First-principles data

Formula; Space group; Case; Theory; Remark; Result; measured
Al2B2AsBi3; C2; -; r²SCAN; doubtful: the gap is so narrow that the bands may be inverted; electron effective mass 0.04 m_e; -
Ca3GeO; Imma; -; vdW-DF3-opt1; -; mean atomic volume 20.3 Å3/atom; Ca3GeO (Pm-3m): volume 21.14 Å³/atom (diffraction)
Hf3TaC4; Pmmm; -; rSCAN; -; electronic DOS in a window of about ±0.2 eV centered on the Fermi energy 0.185 states/eV per atom; -
2H-SnS2; P-3m1; +1.6% uniaxial strain along [11-20]; r²SCAN+D3(BJ); -; "cell parameter a 3.662 angstrom; lattice parameter c 5.916 angstrom; crystal density 4.375 g cm⁻³; ⟨d_NN⟩ 2.559 angstrom; shortest S–neighbor distance in the first coordination shell 2.559 angstrom; maximum first-shell bond length around sulfur 2.583 angstrom"; "unstrained SnS2 (CdI2 type, P-3m1): a = 3.63 Å; unstrained SnS2 (P-3m1): density 4.3 g/cm³"
LaPt3Al2; P6/mmm; under +6.75% shear between [0001] and [11-20]; r²SCAN+SOC; -; "electronic DOS in a window of about ±0.2 eV centered on the Fermi energy 0.316 states/eV per atom; strain energy E_s 18.55 meV/atom; tangential stress 4.836 GPa"; -
Cu3Al5; Amm2; -; PBEsol; -; mean atomic volume 14.1 Å3/atom; -
HfTa3C4; Pm-3m; -; PET-OMat-S (machine-learned potential); -; lowest zone-center optical phonon frequency (negative if imaginary) 146.9 cm-1; -
CaMg2Hg2; I4/mmm; in the CaMg2Au2 lattice; PBEsol; -; electronic DOS in a window of about ±0.2 eV centered on the Fermi energy 0.485 states/eV per atom; -
Cs2Pt3Se4; Fmmm; -; HSE06; -; theoretical E_gap 2.29 eV; -
MoCr7; I4/mmm; -; HSE03; -; mean atomic volume 11.7 Å3/atom; -
CsKHfF6; P312; -; r²SCAN; doubtful; m_h* (harmonic average over directions) 3.424 m_e; -
CdZnSi2Sb2P2; C2; -; PBEsol; -; formation energy from the elements -0.03 eV/atom; -
Au2CdSnSe4; I-42m; -; r²SCAN; -; mean atomic volume 27.6 Å3/atom; -
InGaP2; P3m1; uniaxial strain ∥ [1-100]: -0.75%; LDA; -; theoretical E_gap 0.61 eV; "unstrained InGaP2 (phase not stated): band gap 1.86 eV (lattice-matched to GaAs; varies with ordering)"
Ti3WSSe7; Pm; -; LDA; doubtful: it includes the strain energy of another functional's geometry; formation energy from the elements -0.91 eV/atom; -
CdPbSeTe; P3m1; at a pressure of 1.5 GPa; HSE06+D3(BJ); -; theoretical minimum vertical band gap 0.438 eV; -
Zr2TaN3; Immm; -; r²SCAN; -; mean atomic volume 11.5 Å3/atom; -
Ti3Ru3GeSi2; P-62m; -; HSE06; -; electronic DOS in a window of about ±0.2 eV centered on the Fermi energy 0.422 states/eV per atom; -
RhPd5; P4/mmm; (100)-plane biaxial strain: -3%, cell clamped out of plane; HSE06; -; theoretical E_gap 0.00 eV; -
Zr3S2Se4; R3; uniaxial strain ∥ [0001]: -2%; PET-OMat-S+D3(BJ) (machine-learned potential); without LO-TO splitting; maximum zone-center phonon frequency (no LO-TO splitting) 308 cm-1; -
SrPdCu2; R-3m; on the lattice of SrAgCu2; r²SCAN; -; "⟨v_F⟩ 6.834 10⁵ m/s; orientationally averaged unscreened plasma frequency 5.599 eV; Drude plasma frequency for light polarized in the basal plane 6.343 eV; c-axis unscreened plasma energy 3.684 eV; product of resistivity and electron mean free path, averaged over directions 13.00 10⁻¹⁶ Ω m²; bulk resistivity × MFP, basal plane 10.26 10⁻¹⁶ Ω m²"; -
In3AlS6; Cm; in the In3AlSe6 lattice; rVV10; without LO-TO splitting; maximum zone-center phonon frequency (no LO-TO splitting) 504 cm-1; -
Sn3SeS5; P3m1; +1.5% biaxial strain in the (0001) plane, other dimensions held; HSE06+D3(BJ); -; lowest zone-center optical phonon frequency (negative if imaginary) 25.21 cm-1; -
NaTaF6; P42/mcm; -; r²SCAN; -; mean atomic volume 13.7 Å3/atom; -